Computed values

SCAN0 predicts that chloranil (C₆Cl₄O₂) (+4.5% biaxial strain parallel to (001)) has a theoretical minimum direct band gap of 3.536 eV. v2-sregTM gives Ca₃PdGa₃Ge₂ (P6̄2m) (+3% biaxial strain parallel to (0001)) a mean density of states in a window of roughly ±0.2 eV centred on E_F of 0.297 states/eV per atom. LMBJ gives strontium aluminum niobate (Sr₂AlNbO₆) (Fm3̄m) (+1.5% biaxial strain parallel to (001)) a theoretical electronic band gap of 3.89 eV. HSE06 predicts that MgHg2Zn3Te6 (Pmm2) (at 2 GPa) has a conduction-band effective mass of 0.10 m_0. r²SCAN predicts that Ga₂Sn₄BiAs (Aem2) has a mean density of states in a window of roughly ±0.4 eV centred on E_F of 0.121 states/eV per atom. OFR2 gives Sc2Pd4ZnIn (R-3m) (+1.5% biaxial strain in the (11-20) plane) a mean density of states in a window of roughly ±0.2 eV centred on E_F of 0.532 states/eV per atom. r²SCAN gives YTe (P63/mmc) a density of 6.117 g cm⁻³, a nearest-neighbor distance averaged over all atoms of 3.061 Å, a cell length a of 4.292 Å, a c of 14.73 Å and a mean Y-site bond distance (CN = 6) of 3.088 Å. optPBE-vdW predicts that C₆H₉BF₃NO (P2₁/c) (remark: doubtful: the cell isn't fully relaxed) has a theoretical minimum direct band gap of 3.830 eV. r²SCAN gives SiSn (Cm) a volume per atom of 29.4 Å³ per atom. r²SCAN gives Ba₂Sc₂Sn₂O (I4/mmm) a volume per atom of 27.8 Å³ per atom. PET-OMat-S (machine-learned potential) predicts that ZrCu4Cd (F-43m) (on the lattice of ZrCu4Zn) has a longitudinal wave velocity of the polycrystalline aggregate of 5.180 km/s, a transverse wave speed c_T in a polycrystalline solid of 2.712 km/s and an elastic Debye temperature θ_D of 375.8 K. PBEsol gives Fe₂PdNi₅ (Pbam) a formation energy of -0.06 eV/atom. HSE06 gives NiPd₃ (Cmmm) (lattice fixed to that of PtPd₃) a longitudinal wave velocity of the polycrystalline aggregate of 4.409 km/s, a transverse wave speed c_T in a polycrystalline solid of 2.228 km/s and an elastic Debye temperature θ_D of 302.2 K. r²SCAN+rVV10 predicts that WReS₂Se₂ (P6̄m2) has a formation energy of -0.50 eV/atom. PBEsol+DMFT predicts that Nb₄Ag (I4/m) has a maximum long-time d-shell magnetic moment in the paramagnetic phase of 0.127 μB, a maximum instantaneous local moment of a d shell of 1.748 μB and a quasiparticle mass renormalization of 1.123. r²SCAN predicts that Hf₂Ti₂PdCu (Cmmm) has a cell length a of 4.342 Å, a unit-cell edge length b of 11.15 Å, a c of 4.301 Å, a density of 9.931 g cm⁻³, a nearest-neighbor distance averaged over all atoms of 2.795 Å and a d_min(Cu–first shell) of 2.799 Å. PBEsol predicts that La₃B₂C₂N₂ (C2/m) (-1% biaxial strain parallel to (100)) has a volume per atom of 15.1 Å³ per atom. GFN1-xTB (tight binding) predicts that Ga₄As₃Sb (P4̄m2) has an elastic tensor component C44 of 30.98 GPa, a Voigt-Reuss-Hill Poisson ratio ν_VRH of 0.317, an estimated Vickers hardness (empirical correlation) of 3.565 GPa, a longitudinal wave velocity of the polycrystalline aggregate of 4.149 km/s, a transverse wave speed c_T in a polycrystalline solid of 2.146 km/s and an elastic Debye temperature θ_D of 243.6 K. PET-OMat-S (machine-learned potential) predicts that chromium diantimonide (CrSb₂) (Pnn2) (under uniaxial strain of +1% in the [100] direction) has a volume per atom of 23.8 Å³ per atom. Experiment gives unstrained CrSb2 (Pnnm) a volume of 22.59 Å³/atom (diffraction). HSE06 predicts that Ge₇Si₂C (R3m) (under 6 GPa pressure) has a theoretical electronic band gap of 0.00 eV. MACE-MPA-0 (machine-learned potential) gives Cs₂TiCl₄IBr (I4mm) a formation energy of -1.81 eV/atom. PBEsol gives YGeTaO₆ (P312) ((0001) biaxial strain, ε_∥ = -3%, ε_⊥ = 0) a theoretical electronic band gap of 3.81 eV. SCAN predicts that WMn₂Ge (P4/mmm) (+1.5% biaxial strain parallel to (001)) has a theoretical electronic band gap of 0.00 eV. HSE06 gives Pb5SnSe4Te2 (Pm) a mean density of states in a window of roughly ±0.4 eV centred on E_F of 0.182 states/eV per atom.